Calculated properties

HSE06@PBE gives an O-on-F substitution in MgF2 (P3_121, #152) (x_O = 16.7%) (remark: doubtful) a calculated widest gap near the Fermi level of 3.801 eV. Experiment gives undoped MgF2 (P42/mnm) a band gap of 12.2 eV. PBE+D3(BJ) predicts that a S-on-Cl substitution in H6AlO4Cl (C2/c, #15) (1 out of 4) (remark: doubtful: it includes the strain energy of another functional's geometry) has a substitution energy of 3.12 eV. DFT (LDA) gives Hg2AsI(11-20) surface (R3m, #160) (6.7 Å thick layer) a mean distance to the nearest neighbour of 2.578 Å, a distance between the film's outermost nuclei of 5.026 Å and a shortest distance between two atoms of 2.488 Å. DFT-PBEsol gives L10 MnGa(101) surface (13.1 Å thick layer) a magnetic moment of 1.37 μB/atom. SevenNet-l3i5 (machine-learned potential) predicts that a neutral O vacancy (site 2 of 2) in ScCu2InO4 (P-3m1, #164) (pure-element reservoirs, 32-atom supercell) has a formation energy of 3.96 eV. DFT-PBE gives Cs2CdHgCl6 (Fm-3m) a volume of 30.9 Å³/atom. PET-OMAD-S (machine-learned potential) gives IrPdSi2 (Pmn21) a shear modulus (Hill average) of 84.36 GPa, a Young's modulus (Hill average) of 221.4 GPa and a Poisson's ratio (Hill average) of 0.312. DFT (LDA) gives SnGe5C6 (P31m) a longitudinal speed of sound in a polycrystal of 7.879 km/s, a transverse speed of sound in a polycrystal of 4.951 km/s and an elastic Debye temperature of 708.5 K. HSE06@PBE gives anatase-type ZrO2(100) surface (6.0 Å thick layer) a calculated smallest direct gap of 5.686 eV. In experiments on bulk ZrO2 (monoclinic, P21/c), the smallest direct gap is 5.3 eV (electron energy loss spectroscopy). MACE-MPA-0 (machine-learned potential) gives Al3B2P2As3 (R3m, #160) a volume of 18.8 Å³/atom. DFT-PBE gives CuBiSCl2(100) surface (Cmcm, #63) (8.0 Å thick layer) an electron affinity of 4.40 eV. PBE+D3(BJ) predicts that a two-dimensional crystal of monoclinic InSe (1 ML) has an ionization potential of 5.44 eV.